- Fe4Ni18AlB6 in Imm2: DFT-r2SCAN (remark: the magnetic order is undecided) net magnetic moment μ 0.5 μB/atom
- BaHfGe2O7 in P21/c: DFT-r2SCAN mass per unit volume 5.67 g/cm3, formation energy ΔE$_{cp}$ relative to the most competing phases 17 meV per atom, crystal binding energy relative to isolated atoms 5.94 eV/atom
- Li$_{2}$V$_{4}$O$_{11}$ in C2/m, no. 12: r²SCAN+U+rVV10 mass per unit volume 2.57 g/cm3
- Yb$_{2}$TaN$_{3}$ in C2/c, no. 15: DFT-r2SCAN net magnetic moment μ 0.0 μB/atom
- gadolinite (Y$_{2}$Be$_{2}$FeSi$_{2}$O$_{10}$), (102) surface: DFT-r2SCAN surface energy 1.4 J/m^2
- Sc$_{2}$Fe$_{3}$Co in Cmcm, no. 63: DFT-r2SCAN E$_{f}$ -0.2 eV/atom
- K$_{2}$SrTeI$_{2}$ in Ibam, no. 72: DFT-r2SCAN mass per unit volume 3.62 g/cm3, formation energy ΔE$_{cp}$ relative to the most competing phases 44 meV per atom, crystal binding energy relative to isolated atoms 3.15 eV/atom
- MnPd$_{15}$S$_{16}$ in C2/m, no. 12: DFT-r2SCAN E$_{f}$ -0.5 eV/atom
- Mg$_{2}$In$_{2}$O$_{5}$ in Pbam, no. 55: the study of doping limits (r²SCAN, against HSE06's band edges) Fermi-level limit for hole doping, measured upward from the top of the valence band 1.60 eV, n-type doping limit (E$_{CBM}$ − E$_{F}$) 0.20 eV
- LiCu$_{2}$O$_{4}$ in Fd$\bar{3}$m, no. 227: DFT-r2SCAN E$_{f}$ -0.9 eV/atom
- ZnIn$_{11}$N$_{12}$ in P31m, no. 157: DFT-r2SCAN average volume per atom 15 Å³ per atom
- Ca$_{2}$ThBrF$_{5}$ in R$\bar{3}$m, no. 166: DFT-r2SCAN electronic dielectric permittivity ε$_{el}$ (r2SCAN meta-GGA) 5.45
- Al$_{3}$VO$_{6}$ in Pna2$_{1}$, no. 33: r²SCAN+U net magnetic moment μ 0.0 μB/atom
- Hf$_{15}$IO$_{32}$ in P1, no. 1: DFT-r2SCAN mass per unit volume 9.82 g/cm3, crystal binding energy relative to isolated atoms 7.45 eV/atom
- BaCd$_{4}$Al$_{12}$Se$_{9}$S$_{12}$ in Cm, no. 8: r²SCAN+rVV10 average volume per atom 24 Å³ per atom
- Zn$_{3}$SbTe$_{2}$(13$\bar{1}$) slab in Cc, no. 9: r²SCAN+rVV10 surface energy 0.4 J/m^2
- BeTe in P4$_{2}$/mnm, no. 136: HSE06 with spin-orbit coupling difference between the direct and fundamental band gaps (HSE06+SOC) 0.27 eV, HSE06 band gap reduction due to spin-orbit coupling 0.31 eV
- NaMg2GaTe4 in I-42m: r²SCAN+rVV10 average volume per atom 33 Å³ per atom
- AcBiO$_{2}$Te in Cmcm, no. 63: DFT-HSE06 calculated energy band gap 1.7 eV
- NdAlO3 in Imma, interstitial H: DFT-r2SCAN (remark: may include the filling of a band) binding energy (BE) of one additional H atom -3.55 eV
- CaPd$_{3}$Be$_{2}$ in P6/mmm, no. 191: DFT-r2SCAN E$_{f}$ -0.6 eV/atom
- Ta2O5 in Pm-3m: DFT-HSE06 calculated minimum direct energy gap 3.81 eV, calculated band gap including spin-orbit coupling 3.79 eV, mass per unit volume 3.31 g/cm3, formation energy ΔE$_{cp}$ relative to the most competing phases 210 meV per atom; vs experiment: Ta2O5 (Amm2): band gap = 4.0 eV (powder, diffuse reflectance); Ta2O5 (phase not stated): band gap = 4.0 eV (n-type), density = 7.93 g/cm³ (298 K)
- hexagonal ErB3C3 in P-62m, no. 189: r²SCANh (remark: 4f levels left out) calculated minimum direct energy gap 1.48 eV, calculated band gap including spin-orbit coupling 0.89 eV
- Ba4Be4Ge19 in R3c: DFT-r2SCAN net magnetic moment μ 0.0 μB/atom